Computed values

We ran DFT (r2SCAN) on LaLuS3 (Pnma) and found that its ΔEf is -2.4 eV atom⁻¹.
We ran DFT (r2SCAN) on MgWO4 (F-43m) and found that its mh* along the heaviest direction is 3.83 m_e, its energy separation to the next band at the valence band maximum is 0.41 eV, its minimum energy separation to the next conduction band for states near the CBM is 0.29 eV and its closest approach in energy of the top valence band to the next lower band around the VBM is 0.00 eV.
When tetragonal BaCoS2 (P4/nmm) is calculated with r²SCAN+rVV10, the ΔEf is -1.4 eV atom⁻¹.
We ran LDA against the same mixture on BaAl4 (I4/mmm) (compare: mixture) and found that its LDA decomposition energy (compound minus competing-phase mixture) is -101 meV per atom.
We ran r²SCAN+U on Bi2Co2Ga2O9 (Pbam) and found that its ΔEf is -1.6 eV atom⁻¹.
We ran DFT (PBE) on hydrogen in molybdenum with 10 ppm of scandium at +0.8 GPa and 220°C (remark: positive pressure is hydrostatic tension) and found that its migration energy Em is 0.119 eV and its trap binding energy is 0.264 eV.
When CsCl-type LuPd is calculated with DFT (r2SCAN), the V/N is 20 Å³ per atom. Measurements on it find a volume of 19.91 Å³/atom (diffraction).
We ran PBE-D3(BJ) on BPO4 with the ATS framework at 400 K and 2 bar and found that its E − E_quartz is 2.84 kJ/mol per T.
When a Σ5(310) Al bicrystal with Co and Y at the boundary is calculated with VASP (PBEsol), the GB energy is -0.726 J m⁻², the interfacial separation energy is 2.35 J m⁻² and the GB segregation energy is -1.03 eV per solute.
When Li2AcRh3 (P6/mmm) is calculated with DFT (r2SCAN), the calculated band-gap energy is 0.0 eV.
When the (110) surface of Mo2AlB2 (P4/mbm) is calculated with RPBE, the ΔE_ads of undissociated N2 at the RPBE level is -1.27 eV.
When TiN: the TiN(001) surface with 3 O added, structure b79c35 is calculated with our DFT code (PBEsol), the energy relative to the initial configuration is -1.20 eV.